Task: estimate the r2SCAN result for CsCl-type TiRu.
Answer: volume 14.5 Å³/atom
Experimentally, it has a volume of 14.47 Å³/atom (diffraction).

Task: estimate the PBE result for RuCo (C2/m, #12).
Answer: lattice constant a 9.362 Å, lattice constant b 2.647 Å, lattice constant c 4.464 Å, density 10.85 g/cm³, mean distance to the nearest neighbour 2.536 Å and β of the conventional cell 117.7 °

Q: What does PBE give for Mo3CoBC2 (Cmcm)?
A: The lattice constant a is 3.081 Å, the lattice constant b is 8.475 Å and the lattice constant c is 10.73 Å.

Task: estimate the PBE result for MnFePd3Ni3 (Amm2, #38) (+0.75% uniaxial strain along [010]).
Answer: lattice constant a 3.732 Å, lattice constant b 7.619 Å, lattice constant c 7.412 Å, density 9.552 g/cm³, mean distance to the nearest neighbour 2.588 Å and shortest distance from Mn to its first shell of neighbours 2.592 Å

Q: What does PBE give for CdIn2SiO6 (P4/mmm, #123) (at 16 GPa)?
A: The lattice constant c is 7.629 Å, the density is 6.959 g/cm³, the mean distance to the nearest neighbour is 1.979 Å and the change in volume is -9.193 %.

Q: What does SevenNet-0+D3(BJ) (machine-learned potential) give for BiSbSTe2 (R3m, #160) (remark: without LO-TO splitting)?
A: The highest zone-center phonon frequency is 214 cm-1.

Q: What does WC give for Ti3CuAl2 (P2/m, #10) (+6.75% shear strain between [001] and [010])?
A: The density of states within about 0.4 eV of the Fermi level is 0.960 states/eV per atom.

Q: What does PBE give for a 2D sheet of MoSeTe?
A: The lattice constant a is 3.437 Å, the mean distance to the nearest neighbour is 2.613 Å and the height between the outermost atoms is 3.480 Å.

Q: What does MACE-MPA-0 (machine-learned potential) give for NbCo (Pm-3m, #221) (remark: without LO-TO splitting)?
A: The highest zone-center phonon frequency is 128 cm-1.

Task: estimate the PBEsol result for GeSi6C (Cm, #8).
Answer: density 3.015 g/cm³, mean distance to the nearest neighbour 2.136 Å, lattice constant a 12.17 Å, lattice constant b 3.649 Å, lattice constant c 6.376 Å and β of the conventional cell 100.1 °

Task: estimate the PBEsol result for SrFe2TiO6 (P4/mmm) (remark: doubtful).
Answer: volume 10.1 Å³/atom

Q: What does PBEsol give for Sn2Ge3Si3 (Cm)?
A: The formation energy is 0.10 eV/atom.

Task: estimate the PBE result for HfMoCo2Si2 (Pmc2_1, #26) (+0.75% biaxial strain in the (001) plane).
Answer: lattice constant a 3.715 Å, lattice constant b 7.101 Å, lattice constant c 6.179 Å, density 9.138 g/cm³, mean distance to the nearest neighbour 2.396 Å and shortest distance from Si to its first shell of neighbours 2.255 Å

Task: estimate the r2SCAN result for hexagonal iron germanide.
Answer: net magnetic moment 1.15 μB/atom
Experimentally, FeGe (cubic B20, P213) has a saturation moment per atom of 0.5 μB.

Task: estimate the PBEsol result for Li4TeO5 (P-1, #2) (-4.5% biaxial strain in the (010) plane).
Answer: lattice constant a 4.881 Å, lattice constant b 5.316 Å, lattice constant c 7.417 Å, density 4.490 g/cm³, mean distance to the nearest neighbour 1.931 Å and shortest distance from Li to its first shell of neighbours 1.945 Å
Experimentally, Li4TeO5 (P-1) has a = 5.175, b = 7.749, c = 5.098 Å (diffraction, on the paper's own axes).

Q: What does PBE give for ordered Sn0.5Ge0.5HfO4 (Cmm2, #35) (at 8 GPa)?
A: The lattice constant a is 6.635 Å, the lattice constant b is 6.648 Å, the lattice constant c is 6.293 Å, the density is 8.092 g/cm³, the mean distance to the nearest neighbour is 1.977 Å and the shortest distance from Ge to its first shell of neighbours is 1.916 Å.